DFT results

r²SCAN gives Heusler MnRu2Si (biaxial ε∥ = +1.5%, (001) plane) a density of states within about 0.2 eV of the Fermi level of 0.535 states/eV per atom, a mean Fermi velocity of 3.785 10⁵ m/s, a spin polarisation near the Fermi level of 87.48 % and a largest spin moment on one atom of 3.404 μB.
GW (G0W0 from LDA) predicts that ordered Hf0.5Ti0.5O2 (space group P-4m2) (in the unit cell of HfZrO4) has a calculated smallest direct gap of 3.720 eV.
PBEsol predicts that Ge7C (space group P-43m) has a volume of 20 Å³/atom.
PBEsol predicts that an isolated sheet of MoSeTe has a lattice constant a of 3.377 Å, a lattice constant b of 5.825 Å, a mean distance to the nearest neighbour of 2.579 Å and a height between the outermost atoms of 3.753 Å.
PBEsol predicts that zinc-blende mercury selenide (remark: without LO-TO splitting) has a highest zone-center phonon frequency of 127 cm-1. In the lab, HgSe (F-43m) shows a highest zone-centre phonon of 132 cm⁻¹ (far-infrared reflectivity).
PBEsol predicts that Ge (space group Cmcm) (remark: doubtful: the gap is so narrow that the bands may be crossed or inverted) has a calculated smallest direct gap of 0.210 eV.
r²SCAN predicts that CaZn3O4 (space group Amm2) (biaxial ε∥ = +1%, (010) plane) has a hole mass (harmonic mean over directions) of 0.822 m_e, an energy relative to the unstrained cell of 1.620 meV/atom and a mean in-plane stress, positive in tension of 1.909 GPa.
rev-vdW-DF2 predicts that ordered W0.5Mo0.5SSe (space group P3m1) has a calculated smallest direct gap of 1.416 eV. Experiment gives W0.5Mo0.5SSe (alloy, P63/mmc) an optical gap of 1.74 eV (nanostructure, UV-Vis absorbance).